Simulation summary

| Crystal | Symmetry | Case | Functional | Remark | Result | measured |
|---|---|---|---|---|---|---|
| tetragonal IrNbMo₂ | P4₂/mmc | - | SevenNet-l3i5 (machine-learned potential) | - | minimum optical phonon frequency ω_min at the Γ point (imaginary modes negative) 87.86 1/cm | - |
| Au2SbTe | P-6m2 | - | DFT-HSE06 | doubtful | average v_F 10.09 10⁵ m/s | - |
| monoclinic InTlK₂Br₄ | P2/m | - | evGW@r²SCAN | - | calculated bandgap energy 5.1 eV | - |
| 211 MAX phase AlV₂C | - | - | MACE-MPA-0 (machine-learned potential) | - | volume per atom 12 Å³/atom | - |
| LaGa3Al2 | P-3m1 | - | DFT-r2SCAN | - | volume per atom 20 Å³/atom | - |
| orthorhombic BiEu₂Sb₂ | Immm | - | PBEsol+SOC | - | calculated bandgap energy 0.0 eV | - |
| orthorhombic SrBa₂O₃ | Cmcm | - | rigid-ion Morse (force field) | - | volume per atom 20 Å³/atom | - |
| monoclinic V₂MgO₆ | C2/m | - | DFT-HSE06 | - | calculated bandgap energy 4.0 eV | - |
| 1T-PdSe₂ | P-3m1 | at p = 5 GPa | DFT-PBEsol | - | lattice constant a 3.703 Å; unit-cell parameter c 4.580 Å; volumetric mass density 8.072 g/cc; mean distance to the closest neighbouring atom 2.494 Å; d_min(Pd–first shell) 2.494 Å; largest Pd–ligand distance in the first coordination shell 2.494 Å | PdSe2 (distorted pyrite-type orthorhombic, Pbca) at ambient pressure: density = 6.77 g/cm³ |
| trigonal Cd₂MgS₃ | P-3m1 | +3% (0001) biaxial strain | DFT-HSE06 | - | calculated smallest direct gap 2.492 eV | - |
| rhombohedral Sn₃SSe₅ | R3 | - | r²SCAN+rVV10 | - | directionally averaged hole effective mass (harmonic mean) 0.988 m_0 | - |
| rock-salt ZrN | Fm-3m | -1.5% (111) biaxial strain | DFT-PBEsol | - | volume per atom 12 Å³/atom | unstrained ZrN (Fm-3m): volume = 11.99 Å³/atom (diffraction) |
| orthorhombic BeMgC₄ | Cmmm | - | DFT-r2SCAN | - | average electron effective mass 0.41 m_0 | - |
| tetragonal GaSb | P4₂/mnm | - | vdW-DF-C09 | - | volume per atom 31 Å³/atom | - |
| trigonal Ca₂BaP₂ | P-3m1 | - | DFT-HSE06 | - | volume per atom 31 Å³/atom | - |
| tetragonal In₂YLa₅N₂ | I4/mmm | - | HISS | without LO-TO splitting | ω_max(Γ) 385 1/cm | - |